First-principles data

Crystal & Symmetry & Case & Functional & Volume [Å³/atom] & expt. \\
\hline
hawleyite (cadmium(II) sulfide) & - & biaxially strained by -2.25% in the (111) plane & Stillinger-Weber (force field) & 24.0 & unstrained CdS (F-43m): volume 24.81 Å³/atom (diffraction) \\
β-cobalt monoaluminide & - & under 12 GPa pressure & r2SCAN & 10.6 & - \\
tetragonal Zn2MgO3 & I-4m2 & - & PBEsol & 11.8 & - \\
BeCdZnTe3 & P3m1 & - & PBEsol & 27.9 & - \\
trigonal GaBaGeH & P3m1 & - & r2SCAN & 21.3 & - \\
rhombohedral strontium nitride hydride & R-3m & - & PBE+D4 & 19.5 & - \\
B1 strontium monoselenide & - & ε_[001] = +1.5%, uniaxial & MS2 & 31.1 & unstrained SrSe (Fm-3m): volume 30.23 Å³/atom (diffraction) \\
tetragonal ordered Sc0.5In0.5N & P-4m2 & - & PET-OMAD-S (machine-learned potential) & 14.8 & - \\
rutile magnesium difluoride & - & - & PBEsol & 10.9 & volume 10.73 Å³/atom (diffraction) \\
In2GaN3 & I4/mmm & - & MACE-MPA-0 (machine-learned potential) & 12.0 & - \\
trigonal trimagnesium diantimonide & P-3m1 & under 2 GPa pressure & PET-OMAD-S (machine-learned potential) & 24.6 & Mg3Sb2 (P-3m1) at ambient pressure: volume 26.18 Å³/atom (diffraction) \\
tetragonal ordered ZnS0.5Se0.5 & P-4m2 & biaxially strained by +3% in the (001) plane & LDA & 20.6 & - \\
trigonal ZnMgSSe & P3m1 & biaxially strained by -1.5% in the (0001) plane & WC & 22.7 & - \\
L11 PtCu & R-3m & - & MEAM (force field) & 13.8 & - \\
zinc-blende boron monophosphide & - & under 10 GPa pressure & GFN1-xTB (tight binding) & 11.3 & BP (F-43m) at ambient pressure: volume 11.68 Å³/atom (diffraction) \\
fluorite-type titanium dihydride & - & - & PET-OMAD-S (machine-learned potential) & 7.0 & volume 7.25 Å³/atom (diffraction) \\
tetragonal Al2RhRu & P4/mmm & - & PBE & 13.6 & - \\
hexagonal HfWN2 & P-6m2 & - & r2SCAN & 11.0 & - \\
rock-salt LaP & Fm-3m & at 4 GPa & LDA & 25.2 & LaP (Fm-3m) at ambient pressure: volume 27.18 Å³/atom (diffraction) \\
cubic InB3N4 & P-43m & - & PBEsol & 8.0 & - \\
tetragonal ordered Mg0.75Zn0.25O & I4/mmm & biaxially strained by +3.6% in the (001) plane & PBE & 10.2 & - \\
rock-salt lithium iodide & - & ε_[001] = -1%, uniaxial & MACE-MPA-0 (machine-learned potential) & 27.6 & unstrained LiI (Fm-3m): volume 27.00 Å³/atom (diffraction) \\
MAX-phase GaTi2C & - & - & LDA & 13.0 & - \\
layered lithium niobite & - & - & PBEsol & 9.4 & volume 9.66 Å³/atom (diffraction) \\
tetragonal ordered In0.5Ga0.5N & P-4m2 & - & PW91 & 13.8 & - \\
CaCN2 & R-3m & - & r2SCAN & 14.6 & volume 14.54 Å³/atom (diffraction) \\
6H-carborundum & P6_3mc & initialized in form 1 of P63mc & r2SCAN & 10.4 & volume 10.36 Å³/atom (6-layer polytype, diffraction) \\
antifluorite dilithium telluride & Fm-3m & ε_[111] = -1.2%, uniaxial & PET-OMAD-S+D3(BJ) (machine-learned potential) & 20.7 & unstrained Li2Te (Fm-3m): volume 22.93 Å³/atom (diffraction) \\
GaAl2N3 & P3m1 & -1% biaxial strain in the (0001) plane & rSCAN & 10.5 & - \\
orthorhombic Cu2Pt & Immm & - & PET-OMAD-S (machine-learned potential) & 12.6 & - \\
MgZnO2 & P-6m2 & -2% biaxial strain in the (0001) plane & PBEsol+U & 10.3 & - \\
TaMo3 & Cmmm & - & LDA & 15.5 & - \\